Formula  Space group  experiment  Theory  Formation energy [eV/atom]
CrSnMoO₆  No. 102  -  r²SCAN+U  -2.08
ScNpBr6  C2/m  -  r²SCAN+rVV10  -1.87
K₃Cr₂P₃S₁₂  No. 14  -  r²SCAN+rVV10  -0.89
Sr₂Cu₂Ga₃  No. 12  -  r²SCAN  -0.33
La₂NiCu₃  No. 25  -  r²SCAN  -0.21
Lu₇Ni₂Te₂  No. 44  -  r²SCAN  -0.70
Zr₂Te₃  No. 11  -  r²SCAN+rVV10  -1.07
KAuCl₂  No. 166  -  r²SCAN+rVV10  -1.27
La₃RuIn₃Ge₂  No. 189  -  r²SCAN  -0.75
PuCl₂  No. 164  -  r²SCAN+rVV10  -2.23
VPO₄  No. 186  -  r²SCAN+U  -2.42
Mg₃ZnBr₈  No. 166  -  r²SCAN+rVV10  -1.52
NbCoB  P-62m  -  r²SCAN  -0.56
PaRh₃H  No. 221  -  r²SCAN  -0.76
Ba2Si  Fm-3m  Ba2Si (Pnma): formation enthalpy -107 kJ/mol (powder, Knudsen effusion vapour pressures)  r²SCAN  -0.42
Au₉Zn₄  No. 87  -  r²SCAN  -0.16
Zn₂Mo₃O₈  No. 186  -  r²SCAN+U  -1.85
Rb3SiH7  P4/mbm  -  r²SCAN  -0.25
InIr₄Se₈  No. 216  -  r²SCAN  -0.41
CaPu₂F₇  No. 166  -  r²SCAN+U  -4.02
C₁₁H₁₃N₅  No. 15  -  r²SCAN+rVV10  -0.04
Cs₃LaPm₂Te₆  No. 12  -  r²SCAN+rVV10  -1.71
NaBaSc(BO₃)₂  No. 148  -  r²SCAN  -3.02
La5PtTe2  Pbam  -  r²SCAN+rVV10  -1.22
La₂Ni  No. 12  -  r²SCAN  -0.19
Cu₈Zn₂Al  No. 71  -  r²SCAN  -0.04
CsNaAs₃  No. 69  -  r²SCAN+rVV10  -0.45
CrSnO₄  No. 14  -  r²SCAN+U  -1.95
Ba₆Mn₅O₁₆  No. 64  -  r²SCAN+U  -2.59
YNi₆P₄  No. 187  -  r²SCAN  -0.71
CoPd₃  No. 166  -  r²SCAN  0.01
Ba₂MnUTe₆  No. 87  -  r²SCAN+rVV10  -1.19